DFT results

B3PW91 predicts that α-nickel molybdate ((100) in-plane biaxial strain of +2.4%, no out-of-plane cell relaxation) has a largest local magnetic moment (spin contribution) of 1.717 Bohr magnetons. As measured, unstrained NiMoO4 (C2/m) has an ordered moment of 1.62 μB (for Ni, 1.5 K, neutron powder diffraction).
CAM-B3LYP predicts that CrHfF6 (space group I4/mmm) (at 6 GPa) has a largest local magnetic moment (spin contribution) of 3.728 Bohr magnetons.
PBEsol+SOC gives ErLi2Au3 (space group P4/mmm, No. 123) (remark: not the ground state) a largest local magnetic moment (spin contribution) of 2.291 Bohr magnetons and a largest absolute orbital contribution to an atom's magnetic moment of 3.306 Bohr magnetons.
r2SCAN gives ferrous metasilicate (FeSiO3) (space group Pmma, No. 51) a largest local magnetic moment (spin contribution) of 3.654 Bohr magnetons.
LDA predicts that C8H28F10N4O2Ti2 (space group P21/c, No. 14) (remark: not the ground state) has a largest local magnetic moment (spin contribution) of 0.000 Bohr magnetons.
LDA+U predicts that BaCoSe2O8 (space group R-3, No. 148) (parallel spin configuration) has a largest local magnetic moment (spin contribution) of 2.706 Bohr magnetons.
HSE06 gives VInO3 (space group P63/mmc, No. 194) (at the lattice parameters of VGaO3) a largest local magnetic moment (spin contribution) of 1.882 Bohr magnetons.
PBEsol predicts that Co2Pt (space group Cmcm, No. 63) (↑↓↑↓ spin order) has a largest local magnetic moment (spin contribution) of 1.146 Bohr magnetons, a relative energy vs. the run started with all spins parallel of 279.2 meV per Co atom and a density of states within about 0.4 eV of the Fermi energy of 2.169 states/eV per atom.
PBEsol predicts that LiMnAs (space group P4/nmm) has a largest local magnetic moment (spin contribution) of 3.434 Bohr magnetons. Measurements on it find an ordered moment of 3.72 μB (for Mn, at 1.6 K, by neutron diffraction, on a powder).
DD-r2SCANH gives C4H12CuN2O4 (space group P21/c) (at 2 GPa) a largest local magnetic moment (spin contribution) of 0.763 Bohr magnetons.
r2SCAN+rVV10 predicts that manganese selenide (MnSe) (space group P-3m1, No. 164) has a largest local magnetic moment (spin contribution) of 4.283 Bohr magnetons and a median optical transition energy of 5.274 eV.
HSE06 gives LaCmBr3Cl3 (space group P-6) (-1.5% uniaxial strain along [11-20]) a largest local magnetic moment (spin contribution) of 6.788 Bohr magnetons.
HSE06 gives MgMn2HgSTe3 (space group Pm, No. 6) (remark: not the ground state) a largest local magnetic moment (spin contribution) of 4.512 Bohr magnetons.
r2SCAN predicts that NaNdO2 (space group R-3m, No. 166) (at 6 GPa) (remark: doubtful: the cells may be in different spin or electronic states, so their differences needn't come from the stated change) has a largest local magnetic moment (spin contribution) of 2.697 Bohr magnetons.
HSEsol gives Ba3Tb2O5Cl2 (space group I4/mmm, No. 139) ((110) in-plane biaxial strain of +2.4%, no out-of-plane cell relaxation) a largest local magnetic moment (spin contribution) of 5.861 Bohr magnetons.
r2SCANh gives Cu2CrGaO4 (space group P-3m1, No. 164) (two-up, one-down spin sequence) a largest local magnetic moment (spin contribution) of 2.876 Bohr magnetons and an energy relative to the ferromagnetically initialized state of -8.948 meV per Cr atom.
LAK gives RuCuC5N6O (space group I4mm, No. 107) a largest local magnetic moment (spin contribution) of 0.737 Bohr magnetons.
B1WC gives FeOI (space group P2/c) a largest local magnetic moment (spin contribution) of 3.927 Bohr magnetons.
mBEEF gives Ca2NiN2 (space group I4/mmm, No. 139) (applied [001]–[110] shear of +2.4%) a largest local magnetic moment (spin contribution) of 1.103 Bohr magnetons.
r2SCAN predicts that ScFeO3 (space group R-3c, No. 167) has a largest local magnetic moment (spin contribution) of 4.158 Bohr magnetons and a median optical transition energy of 5.806 eV. As measured, ScFeO3 (R3c) has an ordered moment of 3.71 μB (for Fe, 5 K, neutron powder diffraction).
vdW-DF2 predicts that KNp2Te6 (space group Immm) (+3% biaxial strain in the (001) plane) (remark: doubtful: the k-mesh, or the interpolation on it, may be too coarse) has a largest local magnetic moment (spin contribution) of 3.451 Bohr magnetons.
HSE06+D3(BJ) gives TiVSn2S8 (space group P2/m, No. 10) (biaxial ε∥ = +1%, (001) plane) a largest local magnetic moment (spin contribution) of 1.063 Bohr magnetons.
PBEsol gives Li2MnZrSe4 (space group P2/m, No. 10) (ferromagnetic (010) planes stacked antiferromagnetically) a largest local magnetic moment (spin contribution) of 3.960 Bohr magnetons and an energy difference ΔE with respect to the ferromagnetically initialised state of -33.91 meV per Mn atom.
HSE06 predicts that Mn3S2Te (space group P63mc, No. 186) has a largest local magnetic moment (spin contribution) of 4.568 Bohr magnetons.
HSEsol gives TiCr2NbO8 (space group C222) a largest local magnetic moment (spin contribution) of 2.529 Bohr magnetons.
HSE06+D3(BJ) predicts that NiNO2F6 (space group Cmmm, No. 65) (at the lattice parameters of PtNO2F6) has a largest local magnetic moment (spin contribution) of 0.333 Bohr magnetons.
r2SCAN predicts that Fe3Au5 (space group Cmmm, No. 65) (remark: doubtful) has a largest local magnetic moment (spin contribution) of 3.228 Bohr magnetons.
LDA gives CrTi2Te4 (space group C2/m, No. 12) (parallel spin configuration) a largest local magnetic moment (spin contribution) of 2.622 Bohr magnetons.
HSE06 gives Na2ZnMnCl6 (space group R3, No. 146) (at the lattice parameters of Na2CdMnCl6) a largest local magnetic moment (spin contribution) of 4.577 Bohr magnetons.
HSE06 predicts that Mn3N (space group P6322, No. 182) (biaxial ε∥ = -0.8%, (10-10) plane) has a largest local magnetic moment (spin contribution) of 3.461 Bohr magnetons.
PBEsol predicts that CaCrCoC2 (space group I-4m2, No. 119) (magnetic moments in a 120° spiral) (remark: doubtful) has a largest local magnetic moment (spin contribution) of 0.000 Bohr magnetons.
HSE06 predicts that Cr2Se2ClI (space group Pmm2) (+3% biaxial strain in the (001) plane) has a largest local magnetic moment (spin contribution) of 3.180 Bohr magnetons.